Within PBEsol, cubic intermetallic YSc<sub>3</sub>Cu<sub>4</sub> in Im-3m is found to have a bulk modulus B of 92 GPa. The W<sub>Ti</sub> defect in vacancy-ordered double perovskite rubidium hexachlorotitanate in Fm-3m (1 in 4) was studied in PBE, where its net spin magnetisation per cell equals 1.997 μB and its highest spin moment of any atom equals 1.400 μB. A two-dimensional (2D) nanosheet of monoclinic ordered YCI<sub>0.5</sub>Br<sub>0.5</sub> in Cm (1 layer) was studied in PBE+D3(BJ) (remark: doubtful), where its work function equals 4.33 eV. Within r2SCAN, a (001) slab of CuAsS (about 11 Å thick, with Li for the outermost As) is found to have an E<sub>vac</sub> − E<sub>CBM</sub> of 4.25 eV. Within PBE, zinc-blende Sn<sub>0.5</sub>Ge<sub>0.5</sub> is found to have an atomic volume of 29.9 Å³/atom. Within revPBE, the (11-20) surface of trigonal ordered Sc<sub>0.5</sub>Al<sub>0.5</sub>N in P3m1 (6.7 Å film) is found to have an E<sub>vac</sub> − E<sub>CBM</sub> of 1.97 eV. A (010) slab of intermetallic NiCu<sub>2</sub> (about 7 Å thick, with Au for the outermost Cu) was studied in PBEsol (remark: doubtful), where its average DOS within approximately ±0.2 eV of the Fermi level equals 0.858 states/eV per atom. monoclinic ordered BiSbSe<sub>1.5</sub>Te<sub>0.5</sub>S in Pm was studied in MACE-MPA-0+D3(BJ) (machine-learned potential), where its atomic volume equals 27.6 Å³/atom. The (111) surface of L12 AuAg<sub>3</sub> (7.0 Å film) was studied in LDA (VWN) (remark: doubtful), where its average DOS within approximately ±0.2 eV of the Fermi level equals 0.491 states/eV per atom. The (10-10) surface of C14 Laves phase TiFe<sub>2</sub> in P6<sub>3</sub>/mmc (7.9 Å film) was studied in LDA, where its surface energy equals 3.24 J m⁻². Within PBE+D3(BJ), a two-dimensional (2D) nanosheet of orthorhombic HfZrO<sub>3</sub>Te in Pmm2 (2 layers) is found to have a theoretical energy gap of 0.97 eV. Within r²SCAN+SOC, the neutral V<sub>Nb</sub> defect in rhombohedral ordered Ta<sub>0.5</sub>Nb<sub>0.5</sub>C in R-3m (28-atom cell) is found to have an average DOS within approximately ±0.4 eV of the Fermi level of 0.265 states/eV per atom. Within RPBE, the (110) surface of bcc Fe in Im-3m (5.9 Å film) is found to have a work function of 4.70 eV. In the lab, it shows a work function of 5.12 eV ((110) face). the Cs1 F4 Sc1(100) surface in I-4m2 (slab thickness = 8.1 Å) was studied in optB88-vdW (remark: doubtful: it includes the strain energy of another functional's geometry), where its surface energy equals 0.08 J m⁻². Within PET-MAD-S 1.6 (machine-learned potential), the neutral C<sub>Ge</sub> defect (next to 4 C) in trigonal GeSiC in P3m1 (24-atom cell, from the pure elements) is found to have a formation energy of 3.93 eV. Within PBE0@PBE, the (10-10) surface of InAlO3 in P63/mmc (11.3 Å film) is found to have a theoretical energy gap of 3.68 eV. orthorhombic Ge<sub>2</sub>Si in Pmn2<sub>1</sub> was studied in rev-vdW-DF2 (remark: doubtful: it includes the strain energy of another functional's geometry), where its ΔE<sub>f</sub> equals 0.04 eV atom⁻¹. The Ga<sub>Zn</sub> defect (site 3 of 5) in trigonal CdZn<sub>5</sub>S<sub>3</sub>Se<sub>3</sub> in P3m1 (5% Ga) was studied in LDA (remark: doubtful: the moment doesn't fit the electron count, so bands are partly filled on this k-mesh), where its net spin magnetisation per cell equals 0.555 μB and its highest spin moment of any atom equals 0.111 μB. Within r2SCAN, a neutral C interstitial in ScBC in P63/mmc (24-atom cell) is found to have an average DOS within approximately ±0.4 eV of the Fermi level of 0.191 states/eV per atom. The (010) surface of monoclinic barium lanthanum niobium oxide Ba<sub>2</sub>LaNbO<sub>6</sub> in C2/m (6.1 Å film) was studied in PBEsol, where its surface energy equals 0.92 J m⁻². Within PET-OMat-S (machine-learned potential), the neutral V<sub>Te</sub> defect in a sheet of ordered In<sub>0.5</sub>Ga<sub>0.5</sub>Se<sub>0.5</sub>Te<sub>0.5</sub> (36-atom cell, from the pure elements) is found to have a formation energy of 1.08 eV. monoclinic NbWS<sub>2</sub>Se<sub>2</sub> in Cm was studied in PBE+D3(BJ), where its atomic volume equals 19.0 Å³/atom. orthorhombic ordered Hf<sub>0.5</sub>Ti<sub>0.5</sub>NbO<sub>4</sub> in Pmmm was studied in PBE (remark: doubtful: it includes the strain energy of another functional's geometry), where its ΔE<sub>f</sub> equals -2.83 eV atom⁻¹. β-YDS was studied in r2SCAN, where its atomic volume equals 13.0 Å³/atom. Experiment gives it a volume of 12.92 Å³/atom (280 K, diffraction).